DFT results

orthorhombic ordered Al₀.₅Ga₀.₅As₀.₅P₀.₅ (Pmm2), +1.2% biaxial strain in the (010) plane
functional: HSE06@PBE
calculated E_gap: 2.07 eV

CsAu (Pm-3m), -2.25% uniaxial strain along [111], other dimensions held
functional: PBE
hole eff. mass (directional harmonic avg.): 0.207 m_e
total energy per atom referenced to zero strain: 1.803 meV per atom
longitudinal stress in uniaxial tension (+) or compression (−): -0.492 GPa

BaPbO2 (P4/mmm)
functional: PBEsol+D3(BJ)
average volume per atom: 18.6 A^3/atom

hexagonal ordered W₀.₇₅Mo₀.₂₅Se₂ (P6̄m2), at 8 GPa
functional: PBE+D3(BJ)
me*: 0.38 m_e

monoclinic Be-Li-Zn-Al compound Be₂LiZnAl₂ (Pm), on the lattice of Be2CuZnAl2
functional: PBE
DOS near EF (about ±0.4 eV): 0.268 states/eV per atom

tetragonal mercury manganese telluride (HgMnTe₂) (P4̄m2), -0.75% biaxial strain in the (001) plane
functional: MACE-MPA-0 (machine-learned potential)
average volume per atom: 34.6 A^3/atom

WMoSe4 (P21/m), -1.2% uniaxial strain along [100]
functional: SevenNet-l3i5+D3(BJ) (machine-learned potential)
total energy per atom referenced to zero strain: 0.731 meV per atom
longitudinal stress in uniaxial tension (+) or compression (−): -0.937 GPa

orthorhombic lead(II) bromide (Cmce), +0.5% biaxial strain in the (001) plane
functional: rev-vdW-DF2
remark: without LO-TO splitting
maximum zone-center phonon frequency (no LO-TO splitting): 143 1/cm

orthorhombic ZrSnSi₂O₈ (Immm), -1.5% biaxial strain in the (001) plane
functional: PBEsol
me*: 0.39 m_e

rhombohedral ordered AlP₀.₆Sb₀.₄ (R3m), on the lattice of Al5P3As2
functional: PBE
mean nearest-neighbour (NN) spacing: 2.382 Å
avg. NN distance at the Sb site (4 neighbors): 2.533 Å

hexagonal Ca₂Y₂CSb₂ (P6̄m2)
functional: PBEsol
average volume per atom: 28.2 A^3/atom

orthorhombic Ag-Au-Sn compound Ag₅AuSn₂ (Pmm2)
functional: PET-OMat-S (machine-learned potential)
remark: without LO-TO splitting
maximum zone-center phonon frequency (no LO-TO splitting): 133 1/cm

wurtzite cadmium telluride
functional: B3LYP
calculated E_gap: 1.62 eV
measured: CdTe (P63mc): band gap = 1.47 eV (film, UV-Vis absorption)

monoclinic yttrium scandium nitride (YScN₂) (C2/m), +1.6% uniaxial strain along [100], other dimensions held
functional: SevenNet-0 (machine-learned potential)
remark: without LO-TO splitting
maximum zone-center phonon frequency (no LO-TO splitting): 605 1/cm

NiAl2 (P-3m1)
functional: PET-OMat-S (machine-learned potential)
remark: without LO-TO splitting
maximum zone-center phonon frequency (no LO-TO splitting): 364 1/cm

orthorhombic hafnium orthosilicate (Cmmm)
functional: GW (G0W0 from PBE)
calculated E_gap: 3.91 eV
measured: HfSiO4 (amorphous): band gap = 6.0 eV

trigonal ordered CdSe₀.₅Te₀.₅ (P3m1)
functional: PBE
energy difference ΔE with respect to the R3m phase: 2.65 meV per atom

orthorhombic ordered In₀.₅Al₀.₅N (Pmn2₁), at 1.5 GPa
functional: revPBE
calculated minimum vertical band gap: 1.059 eV
measured: In0.5Al0.5N (alloy, wurtzite, P63mc): optical gap = 2.56 eV (film, sputtered on sapphire, degenerate n-type 10^20-10^21 cm-3, Burstein-Moss shifted)

MnFe3PdNi3 (P4mm)
functional: optB88-vdW
DOS near EF (about ±0.2 eV): 0.770 states/eV per atom
electron spin polarization in an energy window around EF: -52.87 %
largest local spin magnetic moment μ_spin: 3.425 Bohr magnetons

Cs2TiCl3Br3 (R3m), at 3 GPa
functional: TPSS
calculated E_gap: 1.63 eV

cubic Sr-Sn compound SrSn₃ (Pm3̄m)
functional: PBE+D3(BJ)
incompressibility: 44 GPa

tetragonal barium scandium zirconium oxide (BaSc₂ZrO₆) (P4/mmm)
functional: PBEsol
remark: doubtful
hole eff. mass (directional harmonic avg.): 0.945 m_e

monoclinic Sn₂ZrGeS₄Se₄ (C2)
functional: r2SCAN
theoretical density: 3.898 g/cm³
mean nearest-neighbour (NN) spacing: 2.378 Å
length of lattice vector a: 8.487 Å
b-axis lattice constant: 10.03 Å
lattice constant c: 8.469 Å
conventional-cell β: 91.64 deg

monoclinic Ni-Au-Sn-Bi compound NiAuSn₆Bi₂ (C2)
functional: PET-OMat-S (machine-learned potential)
average volume per atom: 26.0 A^3/atom